We ran PET-OMAD-S+D3(BJ) (machine-learned potential) on Se (P3121) (+2% uniaxial strain along [11-20]) and found that its volume is 22.5 Å³/atom. In the lab, unstrained Se (P3121) shows a volume of 26.10 Å³/atom (diffraction).
We ran PBEsol on trigonal V2WHfN4 (P3m1) and found that its volume is 9.6 Å³/atom.
When orthorhombic CoAuSn8 (C222) is calculated with MACE-MPA-0 (machine-learned potential), the volume is 24.2 Å³/atom.
We ran PET-OMAD-S (machine-learned potential) on tetragonal PbSb2Te4 (I-4m2) and found that its volume is 33.5 Å³/atom.
When monoclinic MgZn2 (C2/c) is calculated with r2SCAN, the volume is 16.2 Å³/atom. Experimentally, MgZn2 (P63/mmc) has a volume of 16.23 Å³/atom (diffraction).
When monoclinic Hf3NbN4 (C2/m) (-1.2% (010) biaxial strain) is calculated with PET-OMat-S (machine-learned potential), the volume is 11.4 Å³/atom.
When rhombohedral Mo3Sb2 (R-3m) is calculated with revTPSS, the volume is 19.1 Å³/atom.
When monoclinic ScAlSi2O7 (C2) is calculated with PBE, the volume is 10.7 Å³/atom.
When trigonal TaNbC (P3m1) ([0001] axis strained uniaxially by -3%) is calculated with PET-OMAD-S (machine-learned potential), the volume is 13.5 Å³/atom.
When orthorhombic Sr2TiHfO6 (Amm2) is calculated with PBE, the volume is 13.4 Å³/atom.
We ran PBEsol on monoclinic Sn2GePb (Pm) and found that its volume is 33.3 Å³/atom.
We ran MACE-MPA-0 (machine-learned potential) on InAlO3 (Cm) (-1% biaxial strain in the (010) plane) and found that its volume is 11.6 Å³/atom.
When 2H-WSe2 (P63/mmc) is calculated with r²SCAN+rVV10, the volume is 20.7 Å³/atom. As measured, it has a volume of 20.15 Å³/atom (diffraction).
We ran PBEsol on rhombohedral CuInCl4 (R-3m) and found that its volume is 22.0 Å³/atom.
We ran SevenNet-l3i5 (machine-learned potential) on orthorhombic Cs2PbZnBr6 (Pmm2) and found that its volume is 39.1 Å³/atom.
When Sr2ZrRuO6 (I4/m) (-4.5% biaxial strain in the (001) plane) is calculated with r2SCAN, the volume is 12.3 Å³/atom.
When hexagonal Lu2Mn6Rh3C6 (P6/mmm) is calculated with PBE, the volume is 11.7 Å³/atom.
We ran PBE on TaNbCo6 (P4/mmm) and found that its volume is 12.0 Å³/atom.
We ran PBEsol on tetragonal Pb2CuWO6 (I4/m) and found that its volume is 12.6 Å³/atom.
When monoclinic ScLuTa2O8 (P2) is calculated with PBE, the volume is 12.4 Å³/atom.
When BiNbSe4 (P2/m) (+1.5% biaxial strain in the (100) plane) is calculated with PBE+D3(BJ), the volume is 25.3 Å³/atom.
When SnGe (I-4m2) is calculated with PET-OMat-S (machine-learned potential), the volume is 23.8 Å³/atom.
We ran rev-vdW-DF2 on trigonal Ge2SbAlTe5 (P3m1) (+1% (0001) biaxial strain) and found that its volume is 28.7 Å³/atom.
We ran PBE+D3(BJ) on rhombohedral GeBi2I2 (R-3m) (+2.4% (0001) biaxial strain) and found that its volume is 34.5 Å³/atom.